First-principles data

crystal  symmetry  case  theory  remark  result  measured
SnO  -  sheet, -1% biaxial strain in its plane  GGA-PBE  -  strain energy 0.875 meV atom⁻¹; average in-plane stress (tensile positive) -0.420 N/m  -
Bi2RuFeO6  R3  -1% biaxial strain in the (0001) plane  r²SCAN  -  net magnetization 0.49 μB/atom  -
Mo2Se3Te  P3m1  -1.2% isotropic strain within the (0001) plane  GW (G₀W₀@LDA)  -  calculated direct band gap 1.548 eV  Mo2Se3Te (alloy, P63/mmc): optical gap = 1.42 eV (1 layer, photoluminescence peak)
Ta2Ru3Ni3  Pmmm  -  GGA-PBEsol  -  calculated band gap 0.00 eV  -
Sr2TiMoO6  I4/m  +1% isotropic strain within the (110) plane  GGA-PBEsol  -  net magnetization 0.00 μB/atom  -
InBSb2  R3m  -  DFT-LDA  without LO-TO splitting  ω_max(Γ) 531 1/cm  -
PtNi3Si4  Pm  -  DFT-LDA  doubtful: it includes the strain energy of another functional's geometry  formation energy per atom -0.60 eV/atom  -
CsNaNiF6  F-43m  -  MACE-MPA-0 (machine-learned potential)  without LO-TO splitting  ω_max(Γ) 520 1/cm  -
LiAgF2  R-3m  -  SevenNet-0 (machine-learned potential)  -  volume 12.8 Å^3/atom  -
Bi3AsSeTe5  Cm  -  PET-OMAD-S (machine-learned potential)  -  modulus of rigidity (Hill average) 19.85 GPa; polycrystalline Young's modulus (Hill) 50.48 GPa; ν_VRH 0.271; isotropic aggregate VP 2.879 km/s; polycrystalline shear wave velocity 1.613 km/s; Debye temperature (elastic) 170.4 K  -
YLuTa2O8  P2  -  GGA-PBEsol  -  smallest first-neighbour distance of oxygen 1.874 Å; longest O–X distance (X = first-shell neighbor) 1.986 Å  -
HfZrVTe6  P3m1  -  PBE+D3(BJ)  -  net magnetization 0.14 μB/atom  -
CsCl-type thallium bromide  -  -  rSCAN  -  calculated band gap 2.29 eV  band gap = 2.7 eV (CsCl type, approximate)
In4PAs2Sb  Pmm2  -  MACE-MPA-0 (machine-learned potential)  -  lowest zone-center optical phonon frequency (negative if imaginary) 43.65 1/cm  -
Co3Ge2  P-6m2  uniaxially strained by -1.5% along [0001]  DFT-LDA  -  average DOS within approximately ±0.2 eV of the Fermi level 1.007 states/eV per atom; spin polarisation of the electronic states near the Fermi level -31.01 %; largest local spin magnetic moment μ_spin 0.656 Bohr magnetons  -
InAl5P6  Pmm2  -  r²SCAN  -  volume 21.3 Å^3/atom  -